## Zn2SiO4 [R-3]
vdW-DF3-opt2 results
lattice constant a: 14.008 Å
lattice constant c: 9.338 Å
observed: a = 13.94, c = 9.31 Å (willemite)

## spinel cobalt chromite
r2SCAN results
lattice constant a: 8.314 Å
observed: a = 8.34 Å (H1_1 (spinel type), diffraction)

## α-NiS [P63/mmc]
BLYP results
lattice constant a: 3.540 Å
lattice constant c: 5.397 Å
observed: a = 3.43, c = 5.34 Å (diffraction)

## calcite (calcium carbonate)
vdW-DF3-opt2 results
lattice constant a: 5.009 Å
lattice constant c: 16.815 Å
observed: a = 4.99, c = 17.04 Å (calcite)

## L12-ordered CoPt₃
vdW-DF-cx results
lattice constant a: 3.841 Å
observed: a = 3.831 Å (Cu3Au (L1_2) type, ordered at 700 C)

## tetragonal Zn₃P₂S₈ [P4̄n2]
rev-vdW-DF2 results
lattice constant a: 7.758 Å
lattice constant c: 9.155 Å
observed: a = 7.823, c = 9.053 Å (diffraction)

## cubic zirconia [Fm3̄m]
optB88-vdW results
lattice constant a: 5.109 Å
observed: a = 5.07 Å (fluorite)

## orthorhombic Rb₃Ti₃O(PO₄)₃(P₂O₇) [Pca2₁]
rev-vdW-DF2 results
lattice constant a: 18.359 Å
lattice constant b: 6.339 Å
lattice constant c: 14.859 Å
observed: a = 18.297, b = 6.304, c = 14.794 Å (orthorhombic, single crystal, 296.15 K, single-crystal XRD, on the paper's own axes)

## cubic boron arsenide
MS2 results
lattice constant a: 4.753 Å
observed: a = 4.777 Å (cubic, 298 K)

## monoclinic YCd₄O(BO₃)₃ [Cm]
revPBE+D3 results
lattice constant a: 7.971 Å
lattice constant b: 15.837 Å
lattice constant c: 3.501 Å
cell angle β: 99.86 degrees

## inverse Heusler Fe₂CoSi
PBE+D3 results
lattice constant a: 5.550 Å
observed: a = 5.64 Å (polycrystal, 295 K, powder X-ray diffraction)

## orthorhombic strontium zirconate [Pnma]
vdW-DF2 results
lattice constant a: 5.958 Å
lattice constant b: 8.371 Å
lattice constant c: 5.902 Å
observed: a = 4.101 Å (perovskite, on the paper's own axes)

## MnGeP2 [I-42d]
PBE results
lattice constant a: 5.547 Å
lattice constant c: 10.581 Å

## monoclinic InSb₂Se₄Br [C2/m]
r2SCAN+rVV10 results
lattice constant a: 20.929 Å
lattice constant b: 4.005 Å
lattice constant c: 12.056 Å
cell angle β: 118.65 degrees
observed: a = 20.772, b = 4.002, c = 11.939 Å (293 K, X-ray diffraction, on the paper's own axes)

## orthorhombic potassium metavanadate [Pbcm]
HSE06 results
lattice constant a: 5.307 Å
lattice constant b: 10.810 Å
lattice constant c: 5.679 Å
observed: a = 5.176, b = 10.794, c = 5.68 Å (diffraction, on the paper's own axes)

## orthorhombic chromium monoboride
AM05 results
lattice constant a: 2.888 Å
lattice constant b: 7.768 Å
lattice constant c: 2.892 Å
observed: a = 2.96, b = 7.81, c = 2.94 Å (diffraction, on the paper's own axes)

## marcasite ruthenium diphosphide
r2SCAN results
lattice constant a: 5.116 Å
lattice constant b: 5.902 Å
lattice constant c: 2.896 Å
observed: a = 5.117, b = 5.891, c = 2.871 Å (diffraction, on the paper's own axes)

## cubic Ru₂TiGe [Fm3̄m]
BEEF-vdW results
lattice constant a: 6.092 Å
observed: a = 6.034 Å (polycrystal, 300 K, powder X-ray diffraction)

## ε-iron monosilicide
r2SCAN results
lattice constant a: 4.445 Å
observed: a = 4.49 Å (cubic)

## Cu2CdSiS4 [Pmn21]
BEEF-vdW results
lattice constant a: 7.713 Å
lattice constant b: 6.553 Å
lattice constant c: 6.338 Å
observed: a = 7.609, b = 6.481, c = 6.249 Å (single crystal, 296 K, single-crystal XRD, on the paper's own axes)

## zircon-type lutetium phosphate [I4₁/amd]
rVV10 results
lattice constant a: 6.858 Å
lattice constant c: 6.042 Å
observed: a = 6.783, c = 5.947 Å (diffraction)

## ceria (CeO₂) [Fm3̄m]
r2SCANh results
lattice constant a: 5.416 Å
observed: a = 5.412 Å (cubic)

## lakargiite (calcium zirconate)
SCAN results
lattice constant a: 5.766 Å
lattice constant b: 7.996 Å
lattice constant c: 5.574 Å
observed: a = 5.759, b = 8.007, c = 5.583 Å (diffraction, on the paper's own axes)

## monoclinic BaGa₂Ge₂O₈ [P2₁/c]
HSE06+D3 results
lattice constant a: 8.762 Å
lattice constant b: 9.892 Å
lattice constant c: 9.257 Å
cell angle β: 90.35 degrees

## NbNi3 [Pmmn]
r2SCAN+D3 results
lattice constant a: 4.194 Å
lattice constant b: 5.037 Å
lattice constant c: 4.490 Å
observed: a = 4.25, b = 5.11, c = 4.54 Å (diffraction, on the paper's own axes)

## tetragonal CsPb₂Br₅
PBE+D3 results
lattice constant a: 8.476 Å
lattice constant c: 15.157 Å
observed: a = 8.493, c = 15.179 Å (layered tetragonal, single crystal, 300 K, single-crystal XRD)

## CaZn2 [Imma]
PBEsol results
lattice constant a: 4.509 Å
lattice constant b: 7.245 Å
lattice constant c: 7.372 Å
observed: a = 4.591, b = 7.337, c = 7.667 Å (on the paper's own axes)

## alpha-uranium disilicide
BEEF-vdW results
lattice constant a: 3.928 Å
lattice constant c: 14.202 Å
observed: a = 3.98 Å (X-ray diffraction)

## KSi2P3 [C2/c]
SCAN results
lattice constant a: 10.154 Å
lattice constant b: 10.154 Å
lattice constant c: 21.060 Å
cell angle β: 97.00 degrees

## FeB-type YNi [Pnma]
B3LYP results
lattice constant a: 6.990 Å
lattice constant b: 4.364 Å
lattice constant c: 5.370 Å
observed: a = 7.12 Å (single crystal, single-crystal rotation and Weissenberg X-ray photographs, on the paper's own axes)

## alpha-bismuth triborate [C2]
rVV10 results
lattice constant a: 7.262 Å
lattice constant b: 4.922 Å
lattice constant c: 6.580 Å
cell angle β: 104.87 degrees
observed: a = 7.12, b = 4.995, c = 6.508 Å (four-circle X-ray diffraction, on the paper's own axes)

## tetragonal Hf₃Si₂ [P4/mbm]
PBEsol results
lattice constant a: 6.976 Å
lattice constant c: 3.610 Å
observed: a = 6.982 Å (powder, Debye-Scherrer X-ray diffraction)